Computed values

Calculations on alpha-Ti (P6$_3$/mmc) with DFT (PBEsol) yield a density of 4.780 g/cm³, a mean distance to the nearest neighbour of 2.835 Å, a lattice constant a of 2.896 Å, a lattice constant c of 4.578 Å and a mean distance from the Ti site to its 12 nearest neighbours of 2.866 Å. Measurements on it find a density of 4.5 g/cm³ (α, hexagonal) and a = 2.95, c = 4.688 Å (A3 (hcp)). With DFT (PBE), we obtain for the lithium gold chloride LiAuCl$_2$ (P3m1) a density of 4.836 g/cm³, a mean distance to the nearest neighbour of 2.379 Å, a lattice constant a of 3.978 Å, a lattice constant c of 6.887 Å and a mean distance from the Au site to its 4 nearest neighbours of 2.621 Å. With DFT (PBE), we obtain for WAl2 (Fm-3m) a density of 6.939 g/cm³, a mean distance to the nearest neighbour of 2.644 Å, a lattice constant a of 6.106 Å and a mean distance from the W site to its 8 nearest neighbours of 2.644 Å. Calculations on the Ag-Ni-In compound AgNi$_4$In (P$\bar{6}$m2) with DFT (PBEsol) yield a density of 9.711 g/cm³, a mean distance to the nearest neighbour of 2.452 Å, a lattice constant a of 4.239 Å, a lattice constant c of 5.026 Å and a mean distance from the Ni site to its first shell of neighbours of 2.677 Å. With DFT (PBE), we obtain for the hafnium silicide Hf$_3$Si$_2$ (P6$_3$/mmc) a density of 9.061 g/cm³, a mean distance to the nearest neighbour of 2.601 Å, a lattice constant a of 3.704 Å, a lattice constant c of 18.25 Å and a mean distance from the Si site to its 6 nearest neighbours of 2.621 Å. In the lab, Hf3Si2 (U3Si2 type, P4/mbm) shows a density of 10.92 g/cm³. Calculations on ordered Hf$_{0.25}$Zr$_{0.5}$Ti$_{0.25}$N (Cccm) with DFT (PBEsol) yield a density of 8.692 g/cm³, a mean distance to the nearest neighbour of 2.204 Å, a lattice constant a of 6.313 Å, a lattice constant b of 8.913 Å and a lattice constant c of 6.313 Å. With DFT (PBE), we obtain for the strontium cadmium phosphide Sr$_2$CdP$_2$ (Ibam) a density of 4.208 g/cm³, a mean distance to the nearest neighbour of 2.842 Å, a lattice constant a of 7.120 Å, a lattice constant b of 12.33 Å, a lattice constant c of 6.284 Å and a mean distance from the Cd site to its 4 nearest neighbours of 2.693 Å. Calculations on the strontium iron tungsten oxide Sr$_2$FeWO$_6$ (Fm$\bar{3}$m) with DFT (r2SCAN) yield a density of 6.802 g/cm³, a mean distance to the nearest neighbour of 2.118 Å, a lattice constant a of 7.931 Å and a mean distance from the Fe site to its 6 nearest neighbours of 2.031 Å. Calculations on hexagonal Na3P (P63/mmc) with DFT (PBEsol) yield a density of 1.798 g/cm³, a mean distance to the nearest neighbour of 2.870 Å, a lattice constant a of 4.928 Å, a lattice constant c of 8.779 Å and a mean distance from the P site to its 11 nearest neighbours of 3.055 Å. Measurements on Na3P (P63/mmc) find a density of 1.74 g/cm³ (hexagonal, calculated density) and a = 4.98, c = 8.8 Å (Na3As type). Calculations on the rubidium copper indium fluoride Rb$_2$CuInF$_6$ (Fm$\bar{3}$m) with DFT (r2SCAN) yield a density of 4.861 g/cm³, a mean distance to the nearest neighbour of 2.298 Å, a lattice constant a of 8.586 Å and a mean distance from the Cu site to its 6 nearest neighbours of 2.190 Å. With DFT (PBEsol), we obtain for InVO4 (Cmmm) a density of 5.653 g/cm³, a mean distance to the nearest neighbour of 1.905 Å, a lattice constant a of 6.601 Å, a lattice constant b of 6.831 Å, a lattice constant c of 2.993 Å and a mean distance from the In site to its 6 nearest neighbours of 2.136 Å. When InVO4 (phase not stated) is measured, the density is 4.61 g/cm³ (crystalline phase). Calculations on Y2Sc2BN5 (I4/mmm) with DFT (PBE) yield a density of 4.627 g/cm³, a mean distance to the nearest neighbour of 1.939 Å, a lattice constant a of 3.431 Å, a lattice constant c of 21.25 Å and a mean distance from the B site to its 6 nearest neighbours of 2.114 Å. Calculations on cubic PdSe$_2$ (biaxially strained by -1.5% in the (110) plane) with DFT (r2SCAN) yield a density of 7.312 g/cm³, a mean distance to the nearest neighbour of 2.454 Å, a shortest distance from Pd to its first shell of neighbours of 2.574 Å, a longest distance from Pd to its first shell of neighbours of 2.666 Å and a strain normal to the (110) plane of 2.065 %. Experiment gives unstrained PdSe2 (distorted pyrite-type orthorhombic, Pbca) a density of 6.77 g/cm³. Calculations on the cadmium vanadium oxide Cd$_2$V$_2$O$_7$ (Fd$\bar{3}$m) with DFT (PBEsol) yield a density of 5.962 g/cm³, a mean distance to the nearest neighbour of 1.938 Å, a lattice constant a of 9.924 Å and a mean distance from the V site to its 6 nearest neighbours of 1.859 Å. With DFT (PBEsol), we obtain for the Ti-V-Al compound TiVAl$_2$ (P4/mmm) a density of 4.293 g/cm³, a mean distance to the nearest neighbour of 2.708 Å, a lattice constant a of 3.830 Å, a lattice constant c of 4.028 Å and a mean distance from the Al site to its 12 nearest neighbours of 2.756 Å. With PBE+D3(BJ), we obtain for ordered Sc$_2$Se$_{1.5}$Te$_{1.5}$ (P2/m) a density of 5.145 g/cm³, a mean distance to the nearest neighbour of 2.709 Å, a lattice constant a of 6.791 Å, a lattice constant b of 3.930 Å, a lattice constant c of 9.851 Å and a β of the conventional cell of 101.1 °. Calculations on the Li-La-In compound Li$_2$LaIn (Fm$\bar{3}$m) with DFT (PBE) yield a density of 4.907 g/cm³, a mean distance to the nearest neighbour of 3.087 Å, a lattice constant a of 7.128 Å and a mean distance from the La site to its 8 nearest neighbours of 3.087 Å. With DFT (r2SCAN), we obtain for the zirconium tantalum carbide ZrTa$_2$C$_3$ (P$\bar{3}$m1) a density of 11.56 g/cm³, a mean distance to the nearest neighbour of 2.254 Å, a lattice constant a of 3.210 Å, a lattice constant c of 7.877 Å and a mean distance from the Zr site to its 6 nearest neighbours of 2.328 Å. With DFT (PBEsol), we obtain for the gallium scandium oxide GaScO$_3$ (R3) a density of 4.905 g/cm³, a mean distance to the nearest neighbour of 1.977 Å, a lattice constant a of 5.239 Å, a lattice constant c of 13.90 Å and a mean distance from the Sc site to its 6 nearest neighbours of 2.117 Å. With DFT (PBEsol), we obtain for the lithium gallium telluride LiGaTe$_2$ (P4/mmm) a density of 5.739 g/cm³, a mean distance to the nearest neighbour of 3.071 Å, a lattice constant a of 5.592 Å, a lattice constant c of 3.071 Å and a mean distance from the Li site to its 4 nearest neighbours of 3.130 Å. Calculations on B2 AlRu (Pm$\bar{3}$m) with DFT (PBE) yield a density of 7.823 g/cm³, a mean distance to the nearest neighbour of 2.604 Å, a lattice constant a of 3.007 Å and a mean distance from the Al site to its 8 nearest neighbours of 2.604 Å. Measurements on AlRu (Pm-3m) find a density of 7.95 g/cm³ (B2) and a = 2.992 Å (quoted from Fleischer et al.). With DFT (PBE), we obtain for CrGa4 (Im-3m) a density of 6.036 g/cm³, a mean distance to the nearest neighbour of 2.454 Å, a lattice constant a of 5.668 Å and a mean distance from the Cr site to its 8 nearest neighbours of 2.454 Å. As measured, it has a = 5.64 Å (PtHg4 type). Calculations on CrMnCl3Br3 (R3) with rev-vdW-DF2 yield a density of 3.864 g/cm³, a mean distance to the nearest neighbour of 2.408 Å, a lattice constant a of 6.170 Å, a lattice constant c of 17.71 Å and a mean distance from the Mn site to its 6 nearest neighbours of 2.455 Å. With DFT (PBEsol), we obtain for cubic perovskite PbTiO$_3$ (Pmmm initial structure) a density of 8.373 g/cm³, a mean distance to the nearest neighbour of 2.121 Å, a lattice constant a of 3.917 Å and a shortest distance from Pb to another atom of 2.770 Å. Measurements on it find a = 3.961 Å (cubic perovskite). Measurements on PbTiO3 (P4mm) find a density of 7.9 g/cm³ (single crystal). With DFT (PBEsol), we obtain for Ir a density of 22.70 g/cm³, a mean distance to the nearest neighbour of 2.709 Å, a lattice constant a of 3.831 Å and a mean distance from the Ir site to its 12 nearest neighbours of 2.709 Å. When Ir (Fm-3m) is measured, the density is 22.65 g/cm³ (native iridium) and a = 3.839 Å. With DFT (PBEsol), we obtain for the barium tin hafnium oxide BaSnHf$_2$O$_6$ (P4/mmm) a density of 8.329 g/cm³, a mean distance to the nearest neighbour of 2.232 Å, a lattice constant a of 4.135 Å, a lattice constant c of 8.266 Å and a mean distance from the Hf site to its 6 nearest neighbours of 2.067 Å. Calculations on SnSeTe (P$\bar{3}$m1) with r2SCAN+D3(BJ) yield a density of 6.238 g/cm³, a mean distance to the nearest neighbour of 2.866 Å, a lattice constant a of 3.964 Å, a lattice constant c of 12.73 Å and a mean distance from the Sn site to its 6 nearest neighbours of 3.006 Å. With DFT (PBEsol), we obtain for Sr3ZnFe2O6 (P4/mmm) a density of 5.663 g/cm³, a mean distance to the nearest neighbour of 2.112 Å, a lattice constant a of 3.914 Å, a lattice constant c of 10.26 Å and a mean distance from the Zn site to its 4 nearest neighbours of 1.957 Å. Calculations on SbF$_3$ (Pm$\bar{3}$m) with DFT (PBE) yield a density of 3.428 g/cm³, a mean distance to the nearest neighbour of 2.212 Å, a lattice constant a of 4.424 Å and a mean distance from the Sb site to its 6 nearest neighbours of 2.212 Å. When SbF3 (orthorhombic, Ama2) is measured, the density is 4.38 g/cm³ (298 K). With DFT (PBE), we obtain for the mercury sulfide HgS (Cmc2$_1$) a density of 7.146 g/cm³, a mean distance to the nearest neighbour of 2.595 Å, a lattice constant a of 4.245 Å, a lattice constant b of 7.352 Å, a lattice constant c of 6.928 Å and a mean distance from the Hg site to its 4 nearest neighbours of 2.599 Å. When HgS (cinnabar, P3121) is measured, the density is 8.187 g/cm³ (298 K, X-ray density). With DFT (r2SCAN), we obtain for the cadmium zinc sulfide Cd$_5$ZnS$_6$ (Cm) a density of 4.657 g/cm³, a mean distance to the nearest neighbour of 2.457 Å, a lattice constant a of 7.094 Å, a lattice constant b of 12.31 Å, a lattice constant c of 7.098 Å and a β of the conventional cell of 109.4 °. With DFT (PBE), we obtain for TiSi$_2$O$_6$ (C2) a density of 2.400 g/cm³, a mean distance to the nearest neighbour of 1.653 Å, a lattice constant a of 9.480 Å, a lattice constant b of 5.058 Å, a lattice constant c of 5.774 Å and a β of the conventional cell of 91.17 °.